DFT results

formula & symmetry & system & theory & remark & highest zone-center phonon frequency [cm⁻¹] & measured \\
\hline
ZrSeS & P2/m & - & rVV10 & without LO-TO splitting & 300 & - \\
Na$_{2}$CuAsS$_{4}$ & I$\bar{4}$2m & - & hybrid DFT (HSE06) & without LO-TO splitting & 404 & - \\
MnAlSn & Pnma & (001) plane strained biaxially by +1.6% & DFT (r2SCAN) & without LO-TO splitting & 387 & - \\
AuZn$_{5}$ & P$\bar{6}$2m & (0001) plane strained biaxially by -1.5% & DFT-PBEsol & without LO-TO splitting & 198 & - \\
rock salt InP & Fm$\bar{3}$m & uniaxial strain ∥ [111]: -2.25%, transverse dimensions constant & hybrid DFT (HSE06) & without LO-TO splitting & 168 & unstrained InP (zinc blende, F-43m): highest zone-centre phonon = 305 cm⁻¹ (single crystal, 300 K, Raman scattering) \\
RuPt$_{2}$Al$_{4}$ & R$\bar{3}$m & - & DFT (r2SCAN) & without LO-TO splitting & 362 & - \\
Hf$_{2}$N$_{2}$O & I4/mmm & - & PET-OMAD-S (machine-learned potential) & without LO-TO splitting & 787 & - \\
CaCuP & P63/mmc & - & DFT (r2SCAN) & without LO-TO splitting & 299 & - \\
CoNi$_{2}$Cu & P4/mmm & - & optPBE-vdW & without LO-TO splitting & 276 & - \\
8H-ZnS & - & (10$\bar{1}$0) plane strained biaxially by -3.6% & hybrid DFT (HSE06) & without LO-TO splitting & 360 & unstrained ZnS (F-43m): highest zone-centre phonon = 277.5 cm⁻¹ (16 K, Raman scattering) \\
Ba$_{2}$CrNbSO$_{5}$ & I4mm & - & SevenNet-0 (machine-learned potential) & not the ground state; without LO-TO splitting & 624 & - \\
CuPdAg$_{4}$ & C2/m & - & hybrid DFT (HSE06) & without LO-TO splitting & 186 & - \\
SrCu$_{3}$O$_{4}$ & Cmmm & uniaxial strain ε = -0.5% along [010] & DFT-PBEsol & doubtful; without LO-TO splitting & 554 & - \\
HfZrS3Te & Cm & +0.75% biaxial strain in the (100) plane & r2SCAN+D3(BJ) & without LO-TO splitting & 310 & - \\
Ga$_{6}$SbAs$_{5}$ & Cm & - & DFT (r2SCAN) & without LO-TO splitting & 271 & - \\
Pb2SnSe2Te & P-3m1 & +1.5% biaxial strain in the (10-10) plane & DFT (r2SCAN) & without LO-TO splitting & 139 & - \\